{"compound": "NbW3CN3", "space_group": "P3m1, trigonal", "method": "DFT-LDA", "density of states within about 0.2 eV of the Fermi level [states/eV per atom]": 0.385}
{"compound": "ZrWN2", "space_group": "P4/mmm, tetragonal", "system": "pressurized to 1.5 GPa", "method": "LAK", "density of states within about 0.2 eV of the Fermi level [states/eV per atom]": 0.479, "mean Fermi velocity [10⁵ m/s]": 6.259}
{"compound": "ordered Hf0.5Zr0.5O2", "space_group": "P-4m2, tetragonal", "system": "uniaxial strain ∥ [110]: -1.6%", "method": "GGA-PBE", "static permittivity": 91, "experimental value": "Hf0.5Zr0.5O2 (orthorhombic Pca2_1 (ferroelectric), Pca21): static permittivity 32 (film, 10 nm, 300 K, capacitance-electric field measurement)"}
{"compound": "TaSi2", "space_group": "I4/mmm", "method": "MACE-MPA-0 (machine-learned potential)", "energy relative to the Fddd structure [meV/atom]": 65.95}